DFT (LDA) gives an ultrathin sheet of BN in P6̄m2, no. 187 (3 monolayers) a calculated band gap Eg of 4.27 eV. As measured, BN (P-6m2) has an optical gap of 5.83 eV (film, 1 layer, UV-vis absorption).

HSE06@PBE predicts that R-Nb₂O₅ has a calculated band gap Eg of 4.36 eV. Measurements on Nb2O5 (orthorhombic, Pbam) find a band gap of 3.5 eV.

r²SCANh gives the ZnGeN₂ (112̄0) surface in R3m, no. 160 (film 9.7 angstroms in thickness) a calculated band gap Eg of 1.08 eV. Experimentally, ZnGeN2 (Pna21) has a band gap of 3.4 eV (vapor-liquid-solid grown, photoluminescence).

HSE06@PBE predicts that the ordered Si₀.₅Ge₀.₅ (101̄0) surface in R3̄m, no. 166 (slab thickness 6.9 Å, H-passivated) has a calculated band gap Eg of 2.16 eV. In experiments on Si0.5Ge0.5 (alloy, amorphous), the optical gap is 1.43 eV (film, hydrogenated a-Si,Ge:H, about 50 at.% Ge, magnetron sputtered, Tauc plot).

revPBE predicts that alpha-Ga₂O₃ in R3̄c, no. 167 has a calculated band gap Eg of 2.81 eV. As measured, Ga2O3 (R-3c) has a band gap of 5.1 eV (α, corundum).

DFT (PBE) gives the wurtzite CdS (101̄0) surface in P6₃mc, no. 186 (film 14.5 angstroms in thickness) a calculated band gap Eg of 1.36 eV. In experiments on bulk CdS (P63mc), the band gap is 2.4 eV (bulk).

hybrid DFT (HSE06) predicts that an ultrathin sheet of BiSbTeSe₂ has a calculated band gap Eg of 0.98 eV.

PW91 predicts that the ordered AlP₀.₅As₀.₅ (110) surface in Pmn2₁, no. 31 (film 3.4 angstroms in thickness) has a calculated band gap Eg of 2.69 eV.